## Pt2SnSiSe2 (P21), temperature: 900, bands: hse06, carriers: holes, doping: 19
AMSET without the carriers' screening of phonons (r2SCAN's bands fitted to HSE06's, with spin-orbit coupling) results
p-type carrier mobility at 900 K computed with AMSET: 66 cm² V⁻¹ s⁻¹
hole mobility μh at 900 K along the second-highest-mobility axis (AMSET): 48 cm² V⁻¹ s⁻¹
POP share of the total hole scattering rate at 900 K (pure crystal): 89 %
hole POP scattering rate at 900 K (undoped crystal): 49.8 per ps
hole drift mobility μ computed using AMSET at a carrier density of 10¹⁹ cm⁻³ and 900 K: 57 cm² V⁻¹ s⁻¹
p-type conductivity at p = 10¹⁹ cm⁻³ and 900 K (AMSET): 92 S/cm

## iron(III) antimonate (FeSbO4) (Cmmm), temperature: 300
r2SCAN+U results
four-phonon contribution to the total scattering rate of heat-carrying phonons at 300 K (BTE, r2SCAN+U): 4.0 %
r2SCAN+U BTE phonon MFP at 50% thermal conductivity accumulation at 300 K: 57.7 nm

## B1 thorium monocarbide
r²SCAN results
magnetization M: 0.0 μ_B/atom

## AsSc2Te (10-12) surface (P6_3/mmc)
r2SCAN+rVV10 results
surface formation energy: 1.2 J/m²

## AuIn3Li2Pd2Ti3 (011) surface (Imm2)
r²SCAN results
remark: may be polar
surface formation energy: 1.4 J/m²

## CuGe2O5 (Pnma), temperature: 300
Boltzmann equation in r2SCAN results
remark: without scattering by spins
BTE-calculated mean phonon thermal conductivity κph at 300 K using the r²SCAN functional: 4.58 W m-1 K-1
r2SCAN phonon thermal conductivity κph in the direction of poorest heat conduction at 300 K: 1.74 W m-1 K-1
κph anisotropy (most conductive over least conductive direction) at T = 300 K in r2SCAN: 4.9

## MoO3 (P63)
HSEsol results
computed smallest direct gap: 3.95 eV
bandgap calculated with spin–orbit coupling (SOC): 3.62 eV
theoretical density: 5.03 g cm⁻³
formation energy ΔEcp relative to the most competing phases: 68 meV per atom
measured: MoO3 (Pnma): optical gap 3.05 eV (approximate); MoO3 (molybdite, orthorhombic, Pnma): density 4.692 g/cm³ (294 K); MoO3 (orthorhombic alpha-MoO3, Pnma): smallest direct gap 3.2 eV (nanostructure, diffuse reflectance spectroscopy)

## C10H17 (P-1)
the Bethe-Salpeter equation (on r2SCAN's bands) results
BSE binding energy of the lowest singlet exciton: 0.992 eV
splitting between the lowest singlet and the lowest bright exciton: 0.000 meV
energy of the first non-dark singlet exciton relative to the lowest singlet: 0.000 meV
total oscillator strength of the lowest bright exciton: 4.68 per nm³
first bright exciton's oscillator strength in its most strongly absorbed polarisation: 14.0 per nm³
ΔEST: 2173.8 meV

## MgZrTe2 (magnesium zirconium telluride) (P6_3/mmc)
r2SCAN+rVV10 results
theoretical density: 6.20 g cm⁻³
formation energy ΔEcp relative to the most competing phases: 163 meV per atom
cohesive energy: 4.09 eV per atom
density of states at the Fermi level: 0.08 per eV per atom

## AsCdP (I2_12_12_1)
r2SCAN+rVV10 results
magnetization M: 0.0 μ_B/atom

## LiAg4Au4 (I4/mmm)
r²SCAN results
magnetization M: 0.0 μ_B/atom

## ScZr2C3 (C2/m)
r²SCAN results
volume per atom: 13 Å3/atom

## tetragonal scheelite BVO
HSE06 with spin-orbit coupling where it matters, at 300 K results
HSE06 density-of-states hole mass mdh: 4.19 m_0

## (NF3)(CF4) (P21/c)
HSE06+D3 results
computed band gap Eg: 9.4 eV

## O4STh3 (R-3m)
r2SCAN+rVV10 results
theoretical density: 9.74 g cm⁻³
formation energy ΔEcp relative to the most competing phases: 63 meV per atom
cohesive energy: 7.83 eV per atom

## pyrochlore Lu2Mn2O7
r2SCAN+U results
site magnetic moment (max.): 2.69 Bohr magnetons
saturation magnetisation μ_0M_s: 0.59 T
lowest energy among non-FM spin configurations, referenced to FM: 5 meV per magnetic atom
measured: saturation moment per atom 0.4727 μB (powder, 5 K, magnetization versus field)